Calculated properties

| Crystal | Symmetry | Case | Functional | Calculated band gap [eV] | measured |
|---|---|---|---|---|---|
| Sr3ZnIn2 | P4/mmm | on the lattice of Sr3MgIn2 | SG4 | 0.00 | - |
| BaSrZnSi | R3m | on the lattice of BaSrZnAl | r2SCAN+D3(BJ) | 0.00 | - |
| hexagonal barium platinum boride BaPt3B2 | P6/mmm, no. 191 | on the lattice of BaRh3B2 | LDA | 0.00 | - |
| KRhSe2 | R-3m | - | rev-vdW-DF2 | 0.69 | - |
| tetragonal Si3Ge2Sn | I-4m2, no. 119 | -1.2% uniaxial strain along [001] | HSE | 0.70 | - |
| Ca2Bi2AlBO8 | Cm | - | HSE | 4.23 | - |
| PdTeO3 | P21/m | -1% biaxial strain in the (001) plane | GW (G0W0@r2SCAN) | 1.62 | - |
| rhombohedral In2Al3P3Sb2 | R3m, no. 160 | on the lattice of Ga2Al3P3Sb2 | LDA | 0.00 | - |
| HfMo | Cmme | - | r²SCAN | 0.00 | - |
| rock-salt CaTe | Fm-3m | +1.5% biaxial strain in the (110) plane | vdW-DF-cx | 1.70 | unstrained CaTe (Fm-3m): optical gap = 4.1 eV |
| tetragonal Ti-Ru compound Ti4Ru | I4/m, no. 87 | - | r2SCAN+SOC | 0.00 | - |
| cristobalite-type PNO | I212121, no. 24 | -3% biaxial strain in the (010) plane, other dimensions held | HSEsol | 6.41 | - |
| orthorhombic lanthanum iron manganese silicide LaFeMnSi2 | F222, no. 22 | - | PBEsol+DMFT | 0.00 | - |
| orthorhombic potassium platinum sulfide K2PtS2 | Cmc21, no. 36 | - | WC | 1.20 | - |
| tetragonal K2TaSCl5 | I4mm, no. 107 | - | HSE | 3.31 | - |
| rhombohedral gold cobalt sulfide AuCoS2 | R-3m, no. 166 | - | evGW@r2SCAN | 1.54 | - |